DFT results

compound, space group, case, method, remark, result, lab value
metal-ferroelectric-metal stack of (001)-oriented P4mm PbTiO3 and Pt(001) electrodes at zero bias, -, "17 cation planes thick, ending in PbO, fcc Pt strained to fit the film, single domain, with Ba in place of all the outermost cations at its top interface, polarized toward the top interface, at the interface that the polarization points toward", r2SCAN+rVV10, not checked against measurements, areal density of contacts from the film's Ba to the electrode's Pt 33.2 per nm²; shortest length of contacts from the film's Ba to the electrode's Pt 3.01 Å; mean length of contacts from the film's Ba to the electrode's Pt 3.84 Å, -
clean (110) surface of NiAl, -, "C atom (bonded to 3 H and C; one of 4 alike) of intact adsorbed SiH3(NiPr2), coverage 1.08 × 10¹⁴ cm⁻²", RPBE ΔSCF on r2SCAN+rVV10 geometries, "its lab check passed, but had no case like this; partly dissociated, with a bond stretched by over 18%; the hole is probably overscreened in this small cell", "core-level C 1s binding energy (from the Fermi level, calibrated to one measured line) 284.64 eV", -
bare Mo(110), -, "reaction [C4H9S]* + MoCp2H2 → H* + [C4H9S]MoH(C5H5)2* (MoCp2H2 = bis(cyclopentadienyl)dihydridomolybdenum) at a full inhibitor layer of butanethiol (bound by BuSH → C4H9S* + ½ H2; 5.9 per nm²), less one molecule per cell,, 1.54 nm² cell", r2SCAN+rVV10, not checked against measurements; the top may be a constrained point on the way into the layer, transition-state energy (relative to the separated reactants) 0.53 eV, -
"Hf0.5Zr0.5O2 in the tetragonal P42/nmc structure with Mg replacing 3.12% of the cations, charge-balanced by vacancies on 1.56% of the O sites", -, "epitaxially strained to the (111) plane of the polar phase at -3% biaxial strain, in its own lowest-energy orientation, single Zr16Hf15MgO63 SQS", HSE06 on r2SCAN+rVV10 geometries, "the same calculation in r2SCAN+rVV10 missed its lab check; the tetragonal cell is distorted, and is tetragonal only on average", energy relative to the polar Pca21 film -34.7 meV per formula unit, -
amorphous phase of InGaZnO4 (3 K/ps quench), -, "O atom (neighbours Ga at 1.85 Å (which has 4 O), In at 2.14 Å (4 O), Zn at 2.17 Å (4 O), Zn at 2.48 Å (5 O); 1.66 Å from the defect) at an O vacancy (charge +1; the missing O was bonded to 1 In, 1 Ga and 1 Zn; nearest metals In at 1.8 Å, Ga at 2.2 Å, Zn at 2.2 Å, Zn at 2.8 Å and Ga at 3.0 Å)", HSE06 on r2SCAN geometries, not checked against measurements; a learned potential made the glass; it may ionize in a larger cell; this form is never the stable one in HSE06, isotropic ¹⁷O hyperfine coupling -86.0 MHz; principal ¹⁷O hyperfine value (smallest in size) -73.0 MHz; principal ¹⁷O hyperfine value (middle in size) -73.0 MHz; principal ¹⁷O hyperfine value (largest in size) -111 MHz, -
H_i in an a-ZrO2 stack between TiN(001) electrodes with 5.2 O/nm² in excess, -, "z = 8.1 Å from the electrode's outer plane, interface 1, within a-ZrO2, 8.6×10¹³ cm⁻²", r2SCAN, one site in one model, "charge state at the electrode's Fermi level 1 e; number of Bader electrons that the electrode gains from the defect 0.33; Bader charge of the H atom 0.58 e; length of the H atom's shortest bond, to O 0.970 Å", -
4H-silicon carbide, "P63mc, hexagonal", "O interstitial defect, 4H polytype, charge +1, spin 1/2, about Cs symmetry, nucleus: Si with 1 O at 1.76 Å and 3 C at 1.83 to 1.86 Å, 2.55 Å from the atom with the most spin, mean of 2 alike", r2SCAN on HSE06 geometries, the isotropic part lacks core polarization, isotropic ²⁹Si hyperfine coupling a -24.7 MHz; axial ²⁹Si hyperfine coupling b (A∥ = a + 2b) -1.72 MHz, -
VCl3, R-3, -, rev-vdW-DF2, not checked against measurements; has imaginary modes; open d shells are described poorly without a U, formation energy -1.4 eV per atom, "formation enthalpy -580.8 kJ/mol, or -1.505 eV/atom (298 K, standard value quoted from the CRC Handbook)"
SiF4* → SiF3* + F* on Ni/Si-terminated NiSi(111), -, -, rev-vdW-DF2, this method missed its lab check, activation barrier from the adsorbed reactant 0.72 eV; energy of the transition state relative to the gas-phase reactant 0.50 eV, -
gaseous ScCp3, -, name: tris(cyclopentadienyl)scandium, binary-encounter-Bethe (BEB) theory on Hartree-Fock orbitals with an ωB97M-V threshold, not checked against measurements; Hartree-Fock's electronic state may differ from DFT's, total electron-impact ionization cross section at 50 eV 34.3 Å²; total electron-impact ionization cross section at 70 eV 36.1 Å²; total electron-impact ionization cross section at 100 eV 35.0 Å²; total electron-impact ionization cross section at 200 eV 27.6 Å²; total electron-impact ionization cross section at 500 eV 16.1 Å²; total electron-impact ionization cross section at 1000 eV 9.78 Å², -
"SiO2 (amorphous, free surface OH: 1.4 nm⁻²)", -, "etch step (*O)3Si(OH) + HF(g) → (*O)3SiF + H2O(g) (HF replacing OH), Si site with initial Si-O bond lengths of 1.62, 1.64, 1.64 and 1.66 Å, cleavage of the 1.62 Å bond, 1.45 nm² surface cell", HSE06-D3(BJ)//r2SCAN+rVV10, "one patch of a glass that a learned potential made; one site of one small amorphous model; the surface is metastable, as it has a lower form", "calculated gap of the thin slab with its surface states (before the step) 6.90 eV; highest occupied level of the slab (before the step, relative to vacuum) -8.95 eV; lowest unoccupied level of the slab (before the step, relative to vacuum) -2.05 eV", -
gas-phase dissociation SnH2(OMe2) → SnH(OMe2) + H, -, -, PBE0-D3(BJ)//ωB97X-D3(BJ), not checked against measurements, bond dissociation energy at 0 K 2.64 eV, -
monoclinic hafnia, -, "N interstitial defect paired with a N interstitial defect, charge -1, spin 1/2, about Ci symmetry, nucleus: O with 3 Hf at 2.06 to 2.11 Å and 1 N at 2.34 Å, 2.34 Å from the atom with the most spin, mean of 2 alike", DD-PBE0 on HSE06 geometries, -, isotropic ¹⁷O hyperfine coupling a -6.04 MHz; axial ¹⁷O hyperfine coupling b (A∥ = a + 2b) -3.83 MHz; quadrupole coupling eQVzz/h of ¹⁷O 2.25 MHz; net spin on the atom (in its Voronoi cell) 0.025 electrons, -
third transition state in the aqueous cleavage of the Si-O bond of Si(OH)3-OAl(OH)2(H2O) (a cluster model of a silicate of Al) by acid hydrolysis with H3O⁺, -, "3 further explicit waters, etchant at 1 mol/L, associative path; at this point: Si-O breaks", ωB97M-V/SMD//B3LYP-D4, -, Si-O Wiberg bond order (bond to the leaving group) 0.19; intrinsic atomic orbital charge on the central Si 1.93 e; intrinsic atomic orbital charge on the leaving O -0.91 e, -
gas-phase EI fragmentation ZrCl4(CO) + e⁻ → [ZrCl3(CO)]⁺ + Cl + 2e⁻, -, -, ωB97M-V//ωB97X-D3(BJ), not checked against measurements, thermochemical threshold energy at 0 K 11.76 eV, -
an O vacancy in amorphous In-Ga-Zn oxide (In:Ga:Zn = 1:4:1), -, 174-atom sample no. 4, HISS, a learned potential made the glass; not checked against measurements, "transition level below conduction band (+2/0, between each charge's most stable site) 0.56 eV", -
polar orthorhombic (Pca21) Hf0.5Zr0.5O2 with La on 12.5% of the cation sites and compensating vacancies on 3.12% of the O sites, -, "(111) film at +2% biaxial strain, one quasi-random Hf14Zr14La4O62 cell, single domain, axis 1 the long one and 3 along the polarization as counted from fluorite", r2SCAN+rVV10, not checked against measurements; the polar phase is strongly distorted, "piezoelectric constant d33,f of a clamped film (along its normal) 0.54 pm/V", -
amorphous ternary oxide containing gallium and zinc in a mole ratio of 1 to 5, -, "O atom (bonded to 3 Zn; 3.91 Å from the defect) at interstitial H (charge -1; as a hydroxyl; nearest metals Zn at 2.4 Å, Zn at 2.4 Å, Zn at 2.4 Å, Ga at 2.9 Å and Zn at 2.9 Å)", LAK on r2SCAN geometries, "such values missed their lab check; a learned potential made the glass; metals trap two of the electrons, and in HSE06 such forms are almost never as stable as charge +1", quadrupole coupling C_Q of ¹⁷O 5.47 MHz, -
the aqueous cleavage of the Si-Ge bond of SiH2(GeH3)-GeH3 (a cluster model of SiGe) by water (helped by F⁻), -, "3 further explicit waters, etchant at 1 mol/L, an alternative to the lowest path found, associative path", ωB97M-V/C-PCM//B3LYP-D4, "this method missed its lab check; rough, as a constrained structure stands in for a saddle; ωB97M-V's barriers for Ge and SiGe are far above those from measured etch rates", Gibbs energy barrier at 25 °C (largest rise from the reactants or any minimum reached first) 82.5 kJ/mol, -
Si substituting for Co at the coincidence interface of B20 CoSi(001) with Ti(0001), -, "one antisite atom per 1.15 nm², matched at 6:15 surface cells, rotated by 0°, Ti strained by 3.4% and -0.5%", RPBE, "the same calculation in r2SCAN missed its lab check; an idealized interface, with no sites tried inside the Ti; the partner has distorted; a lower, rearranged form isn't counted; the interface was relaxed in a higher electronic state; the conductor would break within itself first", Rice-Wang change in the work of separation per antisite atom (negative if embrittling) (antisite atom on the CoSi fracture surface) -0.45 eV, -
"CoCp(CO)2 adsorbed on bare Si0.5Ge0.5(100), with buckled dimers (p(2×2))", -, molecularly adsorbed at 0.82 per nm², r2SCAN+rVV10, "partly dissociated, with a bond stretched by over 18%; one random arrangement of the alloy", deformation energy of the surface 0.77 eV; deformation energy of the adsorbate 2.14 eV; interaction energy of the deformed adsorbate and surface -4.49 eV; nonlocal dispersion term of the adsorption energy -0.48 eV, -
bixbyite In2O3, Ia-3, "Y on In's site next to a vacancy of In, in the lowest form on its migration path", HSE06, a rival form or path lies close; not checked against measurements, "lowest principal value of the elastic dipole (positive if it expands the crystal) (charge -3, Fermi level at the valence band top) 12.1 eV; middle principal value of the elastic dipole (positive if it expands the crystal) (charge -3, Fermi level at the valence band top) 14.8 eV; highest principal value of the elastic dipole (positive if it expands the crystal) (charge -3, Fermi level at the valence band top) 19.3 eV", -
perovskite BaTiO3 with 1 Si for Ti in 8 formula units, -, "stress-free, space group Cm", r2SCAN+rVV10, not checked against measurements; functionals give different space groups, mean bond length of Ba 2.820 Å; shortest bond of Ba 2.721 Å; effective coordination number of Ba 11.8; largest displacement of Ba from its ideal site 0.16 Å; mean bond length of Ti 1.942 Å; shortest bond of Ti 1.784 Å, -
all-(111) fcc Rh/rock-salt TiN/fcc Rh junction with 11 atomic planes of N-terminated TiN, -, "bottom-to-top order, 9:7:9 commensurate interface supercell (surface cells per layer), max. strain 1.2%, layer-to-layer twist of close-packed rows 19°, then 19°, top electrode twinned with respect to the bottom one", r2SCAN, an idealized interface, interlayer spacing (between the lower Rh and the TiN) 1.88 Å; shortest Rh-N distance (between the lower Rh and the TiN) 1.98 Å; shortest Rh-Ti distance (between the lower Rh and the TiN) 2.92 Å, -